compound; symmetry; case; functional; remark; result; measured
In2TeSe; -; 2D sheet, in-plane uniaxial ε = +1%, ⊥ shortest lattice translation; DFT-r2SCAN; doubtful; IP 5.67 eV; -
wurtzite InSb; P63mc; started as Cmc21; vdW-DF-C09; doubtful; "c44 14.60 GPa; Poisson's ratio νH in the Hill approximation 0.322; Vickers hardness (empirical model) 2.558 GPa; longitudinal sound velocity vl (polycrystalline) 3.405 km s⁻¹; transverse sound velocity vt of the polycrystalline aggregate 1.745 km s⁻¹; ΘD (elastic) 177.4 K"; "InSb (F-43m): Poisson's ratio 0.298 (isotropic average of measured elastic constants), longitudinal speed of sound 3.4 km/s, transverse speed of sound 1.91 km/s (293 K); InSb (zincblende, F-43m): Knoop hardness 223 kgf/mm², or 2.19 GPa (300 K), Debye temperature 200 K (0 K)"
MnCdSe2; Pm; (100) biaxial strain, ε = +1%; DFT-r2SCAN; doubtful; mh* (harmonic average over directions) 0.424 m0; -
CdMg2ZnS3Se; Cm; +2.4% biaxial strain in the (001) plane, other dimensions held; DFT (LDA); -; CBM effective mass 0.16 m0; -
C15 Zn2Mg; Fd-3m; -; r2SCAN+SOC; -; D(EF) 0.213 states/eV per atom; -
h-BN; P63/mmc; +2% biaxial strain in the (0001) plane; optB88-vdW; -; CBM effective mass 0.52 m0; -
CuO; P4_2/mmc; (001) biaxial strain, ε = +2.4%; DFT-PBE; -; "density of states within about 0.2 eV of the Fermi energy 0.537 states/eV per atom; mean carrier speed at the Fermi energy 3.086 10⁵ m/s"; -
MoS2; -; 2D sheet, ε_biax = +4% in plane; DFT-PBE; -; "E_strained − E_unstrained 43.90 meV atom⁻¹; mean in-plane stress (σxx + σyy)/2 (negative in compression) 5.649 N/m"; -
SnC3O8; P3m1; -; PBE0@PBE; -; calculated smallest direct gap 3.938 eV; -
Zr2VN3; C2/m; -; MACE-MPA-0 (machine-learned potential); -; "G_Hill 110.2 GPa; polycrystalline Young's modulus (Hill) 286.4 GPa; Poisson's ratio νH in the Hill approximation 0.299; longitudinal sound velocity vl (polycrystalline) 7.575 km s⁻¹; transverse sound velocity vt of the polycrystalline aggregate 4.056 km s⁻¹; ΘD (elastic) 599.6 K"; -
C15 Laves phase Pd2Ba; Fd-3m; -; DFT-PBEsol; without LO-TO splitting; highest optical phonon frequency at Γ 190 cm⁻¹; -
AlGaSc2O6; R3; -; SevenNet-0 (machine-learned potential); -; softest optical mode frequency at q = 0 (negative if unstable) 175.2 cm⁻¹; -
SnAuLa; P6_3mc; -; DFT-PBE; -; calculated band-gap energy 0.00 eV; -
BeMgO2; P3m1; -; HSE06@PBE; -; calculated smallest direct gap 6.291 eV; -
Pt3Al; Pm-3m; +0.8% biaxial strain in the (001) plane; DFT-r2SCAN; -; "density of states within about 0.2 eV of the Fermi energy 0.659 states/eV per atom; mean carrier speed at the Fermi energy 3.959 10⁵ m/s; E_strained − E_unstrained 2.055 meV atom⁻¹; mean in-plane stress (negative in compression) 2.613 GPa"; -
CsCl-type NiSi; -; -; DFT-PBEsol; -; "density 6.523 g/cm³; mean nearest-neighbor separation 2.430 Å; cell length a 2.806 Å; average Ni-site bond length (8 nearest neighbors) 2.430 Å"; NiSi (B31 (MnP type), Pnma): density 5.86 g/cm³